Computed values

1. HgIn₂Se₄ (mercury indium selenide) (I4̄): DD-RSH-CAM with spin-orbit coupling computed energy band gap 1.61 eV [experiment: band gap = 1.45 eV]
2. Re₄W₃Al₄NaO₂₇ (Pmc2₁), wavelength: 633, thickness: 10: r2SCAN meta-GGA smallest eigenvalue of the plasma frequency tensor 0.01 eV, photon-energy span of the optically clear window above the lowest-lying plasmon mode 1.33 eV, reflectance at 633 nm 34 %, plasmonic quality factor −ε1/ε2 at 633 nm 1.43, CIELAB lightness 58, b* 41
3. Pb₃Zr₅ (P6₃/mcm): r2SCAN meta-GGA ΔEf -0.38 eV per atom [experiment: formation enthalpy = -404.8 kJ/mol (high-temperature direct synthesis calorimetry)]
4. Sc3Pd2Au4 (I4/mmm), (001) surface: r2SCAN meta-GGA workfunction 4.65 eV
5. SbAs₂Se₆ (C2/c): r2SCAN+rVV10, for the best-conducting or the mean polarisation (remark: above a zero of ε1 at 0.71 eV that is too damped to count) first plasmon energy Ep (best-conducting or mean polarisation) 18.97 eV
6. ScY₃O₆(111) (Ia3̄): r2SCAN meta-GGA surface energy per unit area 1.05 J m⁻²
7. NiAs-type chromium monotelluride: phonons alone in PBEsol, with the spins held in order, at 300 K (remark: relaxed again to a c axis 8% shorter than its try's) ρph(300 K) 34.67 uOhm cm, electron mean free path due to electron-phonon scattering at 300 K 4.3 nm [experiment: resistivity = 500 μΩ cm (B8_1 (NiAs type), 298 K)]
8. As2TeS2 (Pnn2), gap: HSE06: the Bethe-Salpeter equation (on r2SCAN's bands) BSE binding energy of the lowest singlet exciton 0.103 eV, offset above S1 of the lowest singlet exciton that is not optically dark 69 meV
9. Be₃SiO₅ (P2₁): harmonic phonons in HSE06 (as a correction to r2SCAN's) average vibrational frequency calculated with the HSE06 hybrid functional 601 cm⁻¹, harmonic ZPVE at the HSE06 level 111.8 meV atom⁻¹, lowest phonon frequency at cell-doubling wavevectors (HSE06, negative if imaginary) 74 cm⁻¹, highest phonon frequency calculated with HSE06 1151 cm⁻¹
10. Fe₂Si₃ (P4̄c2): r2SCAN meta-GGA maximum local moment m_max 0.56 Bohr magnetons, magnetic polarization J 0.00 T, energy gain of the FM state over the most stable alternative spin configuration -2 meV per magnetic atom
11. Zr₃Hf₂B₁₀ (P6/mmm): r2SCAN meta-GGA net magnetization 0.00 Bohr magnetons per atom
12. MnV5O12 (Pm): r2SCANh cell volume per atom 9.6 Å³/atom
13. Ta₂HfON₄ (Cmcm), temperature: 300, grain: 20: HSE06 hybrid DFT HSE06 BTE lattice thermal conductivity κL in the best-conducting direction at 300 K 8.74 W m-1 K-1, directionally averaged lattice thermal conductivity κL of the isotopically pure crystal at 300 K from the HSE06 phonon BTE 7.75 W m-1 K-1, four-phonon scattering fraction for heat-carrying phonons at 300 K (BTE, HSE06) 13.9 %, thermal-conductivity-weighted median phonon mean free path at 300 K from HSE06 BTE calculations 55.3 nm, lattice thermal conductivity κa at 300 K (Boltzmann transport, HSE06 hybrid functional) 8.74 W m-1 K-1, HSE06 phonon thermal conductivity in the b direction at 300 K from Boltzmann transport theory 7.30 W m-1 K-1
14. PtCa₂O₄ (Pbam): HSE06 hybrid DFT computed smallest direct band-gap energy Eg,dir 3.16 eV
15. Al₃CuRu (P3m1): r2SCAN meta-GGA shear modulus 75 GPa, Young's modulus (Y) 190 GPa
16. ScCs₂P₂O₆ClF₂ (P3̄m1): r2SCAN meta-GGA ΔEf -2.86 eV per atom